First-principles data

We ran PBEsol on a 2D slab of Hf2TiSe6 (uniaxially strained by -1% along a shortest lattice vector) and found that its WF is 5.3 eV. We ran PBEsol on Al2NP (space group R3m) (-1% axial strain in the [1-100] direction) and found that its energy difference ΔE with respect to the unstrained lattice is 0.614 meV per atom and its stress along the uniaxial loading direction (positive for tension) is -1.427 GPa. When K3BaSe2Cl (space group P4/mmm) is calculated with LDA, the directionally averaged hole effective mass (harmonic mean) is 0.494 m₀. When LaFe3Sn2 (space group P6/mmm) is calculated with WC, the DOS near EF (about ±0.2 eV) is 1.021 states/eV per atom, the electron spin polarization in an energy window around EF is -20.76 % and the largest single-site spin moment (m_max) is 2.335 μB. When ScCu2GaO4 (space group P-3m1) (+3% isotropic strain within the (0001) plane) is calculated with MACE-MPA-0 (machine-learned potential), the energy difference ΔE with respect to the unstrained lattice is 15.13 meV per atom and the mean in-plane stress σ∥ (positive = tensile) is 6.381 GPa. We ran MACE-MPA-0 (machine-learned potential) on TaTiSi (space group F-43m) (remark: doubtful: the cell is unstable against strain in DFT) and found that its elastic modulus C11 is 154.6 GPa, its elastic modulus C12 is 158.8 GPa and its elastic modulus C44 is 11.31 GPa. We ran GLLB-SC on ordered Sn0.25Ge0.75Se (space group Pm) (+0.75% axial strain in the [010] direction) and found that its calculated minimum direct band gap is 1.370 eV. Experiment gives SiC (R3m) a volume of 10.33 Å³/atom (diffraction). When carborundum (SiC) (space group Cm) is calculated with PBE, the cell volume per atom is 11 Å^3/atom.